Simulation summary

[LDA] Na2InPb [F-43m]: lowest optical phonon at the zone centre (negative if imaginary) = 75.50 cm⁻¹
[N12] Ti2MoC2Si [P63mc]: formation energy = -0.74 eV/atom
[PBEsol] Y2BiSbS6 [Pm]: electron effective mass = 0.60 m_e
[HSE06] TiNbMoSi5 [P4/mmm]: density of states within about 0.2 eV of the Fermi level = 0.517 states/eV per atom
[HSE06] Bi2O2Se [I4/mmm], +1% biaxial strain in the (100) plane: volume = 18.6 Å³/atom [experiment: unstrained Bi2O2Se (I4/mmm): volume = 18.49 Å³/atom (diffraction)]
[PET-OMat-S (machine-learned potential)] AgCuHgSnS4 [I-4]: formation energy = -0.27 eV/atom
[MS-PBEl] MgCd2SeTe2 [P3m1]: volume = 32.7 Å³/atom
[WC] GeGa2O4 [Ama2] (remark: doubtful: it includes the strain energy of another functional's geometry): formation energy = -1.55 eV/atom
[r2SCAN] ScCo2BSi [I4mm]: density of states within about 0.2 eV of the Fermi level = 0.361 states/eV per atom, Drude plasma energy (mean over directions) = 4.993 eV, Drude plasma energy (in the basal plane) = 4.295 eV, Drude plasma energy (along c) = 6.156 eV, resistivity times mean free path, ρλ (mean over directions) = 11.18 10⁻¹⁶ Ω m², resistivity times mean free path, ρλ (in the basal plane) = 14.41 10⁻¹⁶ Ω m²
[r2SCAN] KAgF2 [P6_3/mmc], -3% biaxial strain in the (11-20) plane: lowest optical phonon at the zone centre (negative if imaginary) = 26.13 cm⁻¹, mean electronic relative permittivity = 2.578, long-wavelength refractive index (mean over directions) = 1.605
[HSE06] LiHg2BSe4 [I-4]: lowest optical phonon at the zone centre (negative if imaginary) = 32.63 cm⁻¹
[LDA] Hg4SnSe5 [I4/mmm]: formation energy = -0.20 eV/atom
[PET-OMAD-S (machine-learned potential)] Mo2RhNi [P4/mmm] (remark: without LO-TO splitting): highest zone-center phonon = 218 cm-1
[r2SCAN] GeHf3C3Sn [Amm2]: density = 8.550 g/cm³, mean distance to the nearest neighbour = 2.223 Å, lattice constant a = 3.558 Å, lattice constant b = 7.636 Å, lattice constant c = 10.90 Å, mean distance from the Hf site to its first shell of neighbours = 2.174 Å
[r2SCAN] Zr3Co [Cmcm], +0.75% shear strain between [010] and [001]: lowest optical phonon at the zone centre (negative if imaginary) = 67.20 cm⁻¹
[PET-MAD-S 1.6 (machine-learned potential)] Ti4TaPd3 [P4/mmm]: elastic constant C44 = 73.35 GPa, Poisson's ratio (Hill average) = 0.381, longitudinal speed of sound in a polycrystal = 4.678 km/s, transverse speed of sound in a polycrystal = 2.049 km/s, elastic Debye temperature = 273.2 K